Calculated properties

We ran PET-OMat-S (machine-learned potential) on orthorhombic Mn2InP2 (space group Cmmm, #65) (remark: not the ground state) and found that its formation energy from the elements is -0.08 eV per atom.
We ran SevenNet-l3i5 (machine-learned potential) on Rh4Ga3Ge (space group P4/mmm) and found that its formation energy from the elements is -0.60 eV per atom.
When BeZnSe2 (space group P-4m2) (-2% uniaxial strain along [001]) is calculated with CHGNet 0.3.0 (machine-learned potential), the volume is 20.0 Å3/atom.
We ran MS2 on trigonal Co2Al2Si (space group P-3m1, #164) and found that its DOS within ~0.2 eV of EF is 0.598 states/eV per atom.
When trigonal As2Se3 (space group P-3m1, #164) (biaxially strained by +2.4% in the (0001) plane) is calculated with optB86b-vdW (remark: without LO-TO splitting), the highest phonon wavenumber at q = 0 (without LO–TO splitting) is 235 cm⁻¹.
When orthorhombic YGaAl2N4 (space group Pmm2, #25) (+3.6% uniaxial deformation along [010], cell otherwise fixed) is calculated with HSE06 hybrid DFT, the lowest optical phonon frequency at Γ (imaginary shown as negative) is 132.5 cm⁻¹.
When chalcopyrite CdSiSb2 is calculated with r2SCAN meta-GGA, the electron band mass is 0.04 m₀.
We ran rigid-ion Morse (force field) on MgZnO2 (space group R-3m) (-0.8% uniaxial strain along [0001]) and found that its volume is 9.2 Å3/atom.
When Ta5Rh2 (space group I4/mmm) is calculated with DFT (PBEsol), the calculated energy gap is 0.00 eV.
We ran HSE06 hybrid DFT on L12 Pt3In (space group Pm-3m) (+0.75% uniaxial strain along [111]) and found that its DOS within ~0.2 eV of EF is 0.594 states/eV per atom, its mean Fermi velocity ⟨vF⟩ is 4.947 10⁵ m/s, its E_strain is 0.555 meV atom⁻¹ and its uniaxial stress σ (positive in tension) is 1.613 GPa.
We ran SevenNet-0+D3(BJ) (machine-learned potential) on Zn3SeTe2 (space group Cc) and found that its bulk modulus K is 54 GPa.
When antiperovskite Sr3SnO (space group Pm-3m, #221) is calculated with r2SCAN meta-GGA, the volume is 27.3 Å3/atom.
When AlGa3Se6 (space group P1) (on the lattice of AlGa3S6) is calculated with PET-OMAD-S (machine-learned potential) (remark: without LO-TO splitting), the highest phonon wavenumber at q = 0 (without LO–TO splitting) is 420 cm⁻¹.
When trigonal SrCa2Se3 (space group P-3m1, #164) is calculated with r2SCAN meta-GGA, the lowest optical phonon frequency at Γ (imaginary shown as negative) is 86.25 cm⁻¹, the lattice thermal conductivity (κxx + κyy + κzz)/3 at 300 K is 8.185 W m-1 K-1, the basal-plane (⊥ c) lattice thermal conductivity at T = 300 K is 8.181 W m-1 K-1, the lattice thermal conductivity in the c direction at 300 K is 8.194 W m-1 K-1 and the average lattice thermal conductivity of the isotopically pure crystal at 300 K is 8.730 W m-1 K-1.
When tetragonal Cd2ZnSeTe2 (space group I-4m2, #119) (shear strain of +3.6% between the [001] and [100] directions) is calculated with DFT (PBEsol), the calculated energy gap is 0.52 eV.
When Mg6La4LiAg (space group Fmm2) is calculated with r2SCAN meta-GGA, the DOS within ~0.4 eV of EF is 0.756 states/eV per atom.
When orthorhombic MgCd2Hg2Se5 (space group Imm2, #44) (lattice parameters set to MgCd2Hg2S5 values) is calculated with r2SCAN meta-GGA, the mean NN distance is 2.523 Å and the ⟨d⟩ from the Se site to its 4 NNs is 2.535 Å.
We ran r2SCAN+rVV10 on tetragonal MgFe2SiP (space group I4mm, #107) and found that its volume is 13.1 Å3/atom.
We ran Stillinger-Weber (force field) on trigonal CdTe (space group P3m1, #156) and found that its volume is 34.0 Å3/atom. Experimentally, CdTe (F-43m) has a volume of 34.01 Å³/atom (diffraction).
When orthorhombic Zr2Ni2Sn (space group Cmmm, #65) is calculated with r2SCAN meta-GGA, the Debye temperature from elastic constants is 355.3 K.
When rhombohedral Sr2BiNbO6 (space group R-3, #148) is calculated with MN12-SX, the calculated energy gap is 3.30 eV.
When tetragonal Ta4Mo (space group I4/m, #87) is calculated with DFT (PBEsol), the elastic constant C33 is 313.9 GPa, the elastic constant C44 is 65.09 GPa, the unscreened plasma energy averaged over polarisation directions is 6.711 eV, the intraband plasma frequency ωp (E ∥ ab) is 6.194 eV, the unscreened plasma frequency along c is 7.641 eV and the direction-averaged ρλ is 6.046 10⁻¹⁶ Ω m².
When NaBa2AgBr6 (space group R3) (at 2 GPa) is calculated with r2SCAN meta-GGA, the volume is 30.3 Å3/atom.
We ran DFT (PBEsol) on Lu6WO12 (space group R-3) and found that its formation energy from the elements is -3.37 eV per atom.
When hexagonal BaZnOS (space group P6_3mc, #186) is calculated with r2SCAN meta-GGA, the calculated energy gap is 2.88 eV. Experiment gives BaZnOS (Cmcm) a band gap of 3.9 eV (powder, diffuse reflectance).
We ran TASK on tetragonal VCo3Al2 (space group P4/mmm, #123) (under uniaxial strain of -2.4% in the [001] direction) and found that its DOS within ~0.2 eV of EF is 0.512 states/eV per atom, its near-EF spin polarization is 83.63 % and its highest spin moment of any atom is 1.041 μ_B.
We ran HSEsol on orthorhombic Be2Cd3STe4 (space group Imm2, #44) (under an applied pressure of 6 GPa) and found that its calculated energy gap is 1.90 eV.
We ran r2SCAN meta-GGA on monoclinic Zn2Sb2O7 (space group C2/m, #12) and found that its volume is 14.2 Å3/atom.
When hexagonal Ru2B3 (space group P6_3/mmc, #194) is calculated with r2SCAN meta-GGA, the basal-plane ρe-ph at 300 K is 4.366 μΩ-cm, the 300 K lattice-scattering resistivity along c is 8.545 μΩ-cm, the λep is 0.132 and the conduction-electron mean free path at 300 K is 30.48 nm.
We ran TASK on monoclinic Rb2NaRhI5Br (space group Cm, #8) (remark: doubtful) and found that its directional harmonic mean hole mass ⟨1/mh*⟩⁻¹ is 4.038 m₀.
We ran r2SCAN meta-GGA on AuScS2 (space group R-3m) (on the lattice of AuAlS2) and found that its mean NN distance is 2.271 Å and its ⟨d⟩ from the Sc site to its 6 NNs is 2.457 Å.
We ran DFT-LDA on orthorhombic Cd4SSe2Te (space group Pmm2, #25) and found that its directional harmonic mean hole mass ⟨1/mh*⟩⁻¹ is 0.113 m₀.